compound & space group & system & measured & functional & remark & result \\
\hline
brookite (TiO2) & - & -1.5% [010] uniaxial strain & - & GGA-PBE & - & maximum distance from Ti to its first-shell neighbors 2.088 Å; mean strain normal to the load axis 0.531 % \\
Y2O3 & P21/m & - & - & GGA-PBE & - & harmonic average of the effective mass of holes over crystal directions 1.201 m_0 \\
Na2AgScF6 & Fm-3m & - & - & GGA-PBE & doubtful: it includes the strain energy of another functional's geometry & formation energy from the elements -2.73 eV atom⁻¹ \\
Ge3Si5 & Cm & +0.75% [100] uniaxial strain & - & GGA-PBEsol & - & volume per atom 21.1 Å³/atom \\
Mg2SnGeO6 & R3 & -0.8% [1-100] uniaxial strain & - & MACE-MPA-0 (machine-learned potential) & - & ΔE vs. the undeformed cell 0.516 meV atom⁻¹; σ_uniaxial (tensile > 0) -1.900 GPa \\
CuMnV2S7 & C2 & - & - & PET-OMat-S (machine-learned potential) & - & formation energy from the elements -0.47 eV atom⁻¹ \\
Si3C2Ge & P3m1 & at a pressure of 1.5 GPa & - & rev-vdW-DF2 & - & volume change -2.036 % \\
NbWMo2 & Fm-3m & - & - & GGA-PBE & - & formation energy from the elements -0.11 eV atom⁻¹ \\
GaSe & - & sheet & - & r2SCAN+D3(BJ)-ATM & without LO-TO splitting & ω_max(Γ) 311 cm-1 \\
Mg4AsI5 & I4/mmm & - & - & PBE+D3(BJ) & - & effective mass of electrons 0.34 m_0 \\
Na2SO & P31m & +2% biaxial strain parallel to (0001) & - & mBJ & - & theoretical bandgap 3.64 eV \\
SnSi2Ge3 & Cm & Cm ordering & - & GGA-PBE & - & formation energy from the elements 0.07 eV atom⁻¹ \\
Sc2BiSbSe4Te2 & - & ultrathin sheet, +2% in-plane biaxial strain & - & PET-OMat-S (machine-learned potential) & - & ΔE vs. the undeformed cell 6.415 meV atom⁻¹; average in-plane stress σ2D (+ tensile, − compressive) 1.701 N/m \\
Na2FeO3 & Cmc2_1 & - & - & GGA-PBEsol & - & cell parameter a 10.22 Å; unit-cell parameter b 6.484 Å; length of lattice vector c 5.061 Å; mass density 2.966 g cm⁻³; nearest-neighbor distance averaged over all atoms 1.928 Å; d_min(Na–first shell) 2.297 Å \\
InGaAl2O6 & Pm & - & - & PBE0@PBE & - & theoretical lowest direct bandgap 4.416 eV \\
MnZn & Pm-3m & - & Mn0.50Zn0.50 (alloy, β1, CsCl type, Pm-3m): ordered moment 3.4 μB (for Mn, canted, total Mn moment, neutron diffraction) & LDA & - & elastic stiffness coefficient c12 156.2 GPa; elastic stiffness coefficient c44 132.4 GPa; max. atomic spin moment ms 2.603 μ_B; VRH Poisson's ratio 0.365 \\
wurtzite InN & P6_3mc & - & volume 15.39 Å³/atom (diffraction) & GGA-PBEsol & - & volume per atom 15.4 Å³/atom \\
Mg10InPb & P-62m & - & - & PET-OMat-S (machine-learned potential) & - & formation energy from the elements -0.03 eV atom⁻¹ \\
TlAlSiO4 & P6_3 & - & - & GGA-PBE & - & theoretical bandgap 4.25 eV \\
Ga3PAs2 & P63mc & - & - & GGA-PBE & - & harmonic average of the effective mass of holes over crystal directions 0.097 m_0 \\
Hf3ZrN4 & C2/m & -3% [010] uniaxial strain & - & PET-OMat-S (machine-learned potential) & - & volume per atom 11.6 Å³/atom \\
rutile-type VF2 & - & +0.5% biaxial strain parallel to (001) & unstrained VF2 (P42/mnm): volume 12.44 Å³/atom (diffraction) & MACE-MPA-0 (machine-learned potential) & - & volume per atom 13.1 Å³/atom \\
CaLa2Se4 & I-42d & with the lattice vectors of CaLa2S4 & - & GGA-PBEsol & - & effective mass of electrons 0.39 m_0 \\
Hg5S2Se3 & I-4m2 & - & - & PET-OMat-S (machine-learned potential) & - & formation energy from the elements -0.16 eV atom⁻¹ \\
AgInV2O6 & P4/mmm & at 8 GPa & - & GGA-PBE & - & density of states N(E) averaged over approximately EF ± 0.2 eV 0.388 states/eV per atom; DOS spin polarization near EF -5.14 % \\
Y3Sc2InN6 & Cm & - & - & SevenNet-0 (machine-learned potential) & without LO-TO splitting & ω_max(Γ) 570 cm-1 \\
Hg3CdS2Te2 & P4/mmm & - & - & MACE-MPA-0 (machine-learned potential) & - & volume per atom 25.9 Å³/atom \\
Sn2GeSe3 & P-3m1 & +3% shear, axes [11-20] and [0001] & - & r²SCAN & - & theoretical bandgap 0.00 eV \\
Ti2PdZn & P4/mmm & with the lattice vectors of Mn2PdZn & - & GGA-PBEsol & - & nearest-neighbor distance averaged over all atoms 2.605 Å; mean bond length between the Ti site and its 14 nearest neighbours 2.786 Å \\
MgZn3O4 & Pmm2 & - & - & GGA-PBE & doubtful & harmonic average of the effective mass of holes over crystal directions 0.625 m_0 \\
ScIn2BN4 & C2/m & - & - & r²SCAN & - & effective mass of electrons 0.14 m_0 \\
Hf4NbN5 & R-3m & - & - & GGA-PBEsol & - & mass density 13.05 g cm⁻³; nearest-neighbor distance averaged over all atoms 2.225 Å; cell parameter a 3.163 Å; length of lattice vector c 38.62 Å; mean bond length between the Hf site and its 6 nearest neighbours 2.235 Å \\